{"formula": "CoS2", "sg": "Pa-3", "xc": "r2SCAN-L", "a [Å]": 5.544, "lab value": "a = 5.535 Å (pyrite, powder XRD)"}
{"formula": "WB4", "sg": "P63/mmc, #194", "xc": "LAK", "a [Å]": 2.964, "lattice parameter c [Å]": 10.996}
{"formula": "TmNi2B2C", "sg": "I4/mmm", "xc": "DFT-PBE", "a [Å]": 3.493, "lattice parameter c [Å]": 10.510, "lab value": "a = 3.49, c = 10.628 Å (5 K, 11B-enriched, neutron powder diffraction)"}
{"formula": "zinc blende CdTe", "xc": "optB88-vdW", "a [Å]": 6.586, "lab value": "a = 6.477 Å"}
{"formula": "CsCuZrS3", "sg": "Cmcm, #63", "xc": "DFT-r2SCAN", "a [Å]": 3.787, "lattice parameter c [Å]": 9.856, "lab value": "a = 3.781 Å (single crystal, 293 K, single-crystal X-ray diffraction, on the paper's own axes)"}
{"formula": "Ce3Ga3Ge2O10S3", "sg": "P-62c, #190", "xc": "DFT (LDA)", "a [Å]": 9.951, "lattice parameter c [Å]": 7.253}
{"formula": "IrSi3", "sg": "P63mc, #186", "xc": "PBE+D3", "a [Å]": 4.733, "lattice parameter c [Å]": 6.269, "lab value": "a = 4.35, c = 6.63 Å (hexagonal)"}
{"formula": "sanbornite (BaSi2O5)", "xc": "DFT-PBE", "a [Å]": 13.661, "unit-cell edge length b [Å]": 7.779, "lattice parameter c [Å]": 4.704, "lab value": "a = 13.53, b = 7.69, c = 4.63 Å (diffraction, on the paper's own axes)"}
{"formula": "Sr2(VO)3(SeO3)5", "sg": "Pnma, #62", "xc": "RPBE", "remark": "it relaxed far from the starting structure", "a [Å]": 17.960, "unit-cell edge length b [Å]": 11.017, "lattice parameter c [Å]": 9.398, "lab value": "a = 16.921, b = 10.644, c = 9.059 Å (293 K, diffraction, on the paper's own axes)"}
{"formula": "CsGdHgSe3", "sg": "Cmcm, #63", "xc": "PBE0", "a [Å]": 4.320, "unit-cell edge length b [Å]": 16.185, "lattice parameter c [Å]": 11.212, "lab value": "a = 4.238, b = 15.73, c = 11.011 Å (153 K, diffraction, on the paper's own axes)"}
{"formula": "defect chalcopyrite HgIn2Te4", "xc": "vdW-DF-cx", "a [Å]": 6.260, "lattice parameter c [Å]": 12.372, "lab value": "a = 6.186, c = 12.37 Å (defect chalcopyrite, 298 K, structure assignment uncertain)"}
{"formula": "diamond-cubic Ge", "sg": "Fd-3m, #227", "xc": "DFT-PBEsol", "a [Å]": 5.676, "lab value": "a = 5.658 Å (diamond, table headed low temperature)"}
{"formula": "KBH4", "sg": "P42/nmc, #137", "xc": "DFT-r2SCAN", "a [Å]": 4.676, "lattice parameter c [Å]": 6.555, "lab value": "a = 4.7, c = 6.598 Å (10 K, X-ray powder diffraction)"}
{"formula": "Tl2TeBr6", "sg": "P4/mnc, #128", "xc": "vdW-DF2", "a [Å]": 7.588, "lattice parameter c [Å]": 11.538, "lab value": "a = 7.468 Å (X-ray powder diffraction)"}
{"formula": "rutile NiF2", "sg": "P42/mnm", "xc": "r2SCAN+D4", "a [Å]": 4.636, "lattice parameter c [Å]": 3.057, "lab value": "a = 4.65, c = 3.084 Å (diffraction)"}
{"formula": "DyCuGe", "sg": "P63mc", "xc": "DFT-r2SCAN", "a [Å]": 4.211, "lattice parameter c [Å]": 7.312, "lab value": "a = 4.231, c = 7.179 Å (polycrystal, 300 K, powder XRD)"}
{"formula": "Mn3Ta2O8", "sg": "I41/a, #88", "xc": "BEEF-vdW", "a [Å]": 11.464, "lattice parameter c [Å]": 9.881, "lab value": "a = 11.213, c = 9.772 Å (tetragonal anion-deficient fluorite-related, single crystal, 100 K, single-crystal XRD)"}
{"formula": "Rb3Ti3O(PO4)3(P2O7)", "sg": "Pca21", "xc": "PBE+D3", "a [Å]": 18.404, "unit-cell edge length b [Å]": 6.343, "lattice parameter c [Å]": 14.886, "lab value": "a = 18.297, b = 6.304, c = 14.794 Å (orthorhombic, single crystal, 296.15 K, single-crystal XRD, on the paper's own axes)"}
{"formula": "ThSi2-type USi2", "xc": "PBE0", "a [Å]": 3.927, "lattice parameter c [Å]": 14.695, "lab value": "a = 3.922, c = 14.154 Å"}
{"formula": "chalcopyrite CuFeS2", "xc": "DFT-PBEsol", "a [Å]": 5.150, "lattice parameter c [Å]": 10.171, "lab value": "a = 5.29, c = 10.425 Å (polycrystal, powder X-ray diffraction)"}
{"formula": "spinel CdCr2O4", "sg": "Fd-3m, #227", "xc": "optB88-vdW", "a [Å]": 8.643, "lab value": "a = 8.6 Å (H1_1 (spinel type), diffraction)"}
{"formula": "BaEr2ZnO5", "sg": "Pnma, #62", "xc": "BLYP", "a [Å]": 12.467, "unit-cell edge length b [Å]": 5.773, "lattice parameter c [Å]": 7.184, "lab value": "a = 12.303, b = 5.697, c = 7.048 Å (diffraction, on the paper's own axes)"}
{"formula": "demicheleite-(Cl) (BiSCl)", "sg": "Pnma, #62", "xc": "r2SCANh", "a [Å]": 7.798, "unit-cell edge length b [Å]": 3.993, "lattice parameter c [Å]": 10.468, "lab value": "a = 7.75, b = 3.994, c = 9.976 Å (powder X-ray diffraction, on the paper's own axes)"}
{"formula": "Pb7O4(BO3)Br3", "sg": "C2/c, #15", "xc": "DFT-PBEsol", "a [Å]": 16.144, "unit-cell edge length b [Å]": 8.915, "lattice parameter c [Å]": 21.277, "β angle [degrees]": 97.06}
{"formula": "CaTaO2N", "sg": "Pmc21, #26", "xc": "MS2", "a [Å]": 7.777, "unit-cell edge length b [Å]": 5.553, "lattice parameter c [Å]": 5.660}
{"formula": "BaAl4Se7", "sg": "Pc", "xc": "SCAN", "a [Å]": 7.673, "unit-cell edge length b [Å]": 6.565, "lattice parameter c [Å]": 14.798, "β angle [degrees]": 121.11}
{"formula": "GdIr2", "sg": "Fd-3m, #227", "xc": "PBE+D3", "a [Å]": 7.531, "lab value": "a = 7.55 Å (C15 Cu2Mg type)"}
{"formula": "V2CAs MAX phase", "xc": "SCAN", "a [Å]": 3.091, "lattice parameter c [Å]": 11.258, "lab value": "a = 3.11, c = 11.3 Å (MAX phase)"}
{"formula": "Pb7Bi4Se13", "sg": "C2/m, #12", "xc": "DFT-r2SCAN", "a [Å]": 14.201, "unit-cell edge length b [Å]": 4.254, "lattice parameter c [Å]": 23.876, "β angle [degrees]": 96.79, "lab value": "a = 13.991, b = 4.262, c = 23.432 Å (300 K, on the paper's own axes)"}
{"formula": "K2ReH9", "sg": "P-62m, #189", "xc": "optB86b-vdW", "a [Å]": 9.443, "lattice parameter c [Å]": 5.472, "lab value": "a = 9.599, c = 5.549 Å (diffraction)"}
{"formula": "defect chalcopyrite ZnGa2Se4", "sg": "I-4", "xc": "DFT-r2SCAN", "a [Å]": 5.569, "lattice parameter c [Å]": 10.929, "lab value": "a = 5.496, c = 10.99 Å (defect chalcopyrite, 298 K, structure uncertain)"}
{"formula": "D024 TiPd3", "sg": "P63/mmc, #194", "xc": "vdW-DF2", "a [Å]": 5.711, "lattice parameter c [Å]": 9.321, "lab value": "a = 5.489, c = 8.964 Å"}